First-principles data

D022 niobium trialuminide (I4/mmm), +2% biaxial strain in the (110) plane by PET-OMAD-S (machine-learned potential) => V/N 16 Å3/atom
SmMn2Ge2 (I4/mmm) by PBEsol+SOC => magnetic moment 1.9 μB per atom; vs observed: net moment = 0.74 μB/atom (roughly, at 2 K, by vibrating-sample magnetometry, on a single crystal)
ordered BiSbSe1.5Te1.5 (R-3m), R-3m order with 20% unlike pairs by rev-vdW-DF2 => energy relative to the R-3m ordering with 0% unlike pairs 5.105 meV atom⁻¹
rock salt neptunium nitride by HSE06 (remark: doubtful) => K_0 192 GPa
LaPtGeN (P4/nmm) by r2SCAN => V/N 18 Å3/atom
potassium tetrahydridozincate (K2ZnH4) (I4/mmm) by PBEsol => V/N 14 Å3/atom
ordered W0.25Mo0.75S0.5SeTe0.5 (P3m1) by rev-vdW-DF2 => formation energy from the elements -0.6 eV atom⁻¹
PdAuAl2 (P-3m1), on the lattice of PdAuIn2 by TM => calculated bandgap 0.0 eV
InSnO3 (P-31m), -2.4% biaxial strain in the (0001) plane, other dimensions held by r2SCAN => strong-absorption onset (α = 10 μm⁻¹) 3.446 eV, reflectance at 589 nm 13.42 %, n(589 nm) 2.156, 589 nm extinction coefficient 0.004, n(193 nm) 1.567, 193 nm extinction coefficient 0.840
YbCo2Ga2 intermetallic (I4/mmm), -1% biaxial strain in the (001) plane by PBEsol (remark: doubtful: the average over energy may be far from the value at the Fermi level itself, and can even change the other way) => density of states within about 0.2 eV of the Fermi energy 2.088 states/eV per atom
MgTi3Ni4 intermetallic (R-3m) by PBEsol => K_0 147 GPa
InAl2As3 (Imm2), +2% uniaxial strain along [001], other dimensions held by PBEsol (remark: doubtful) => ε_s 14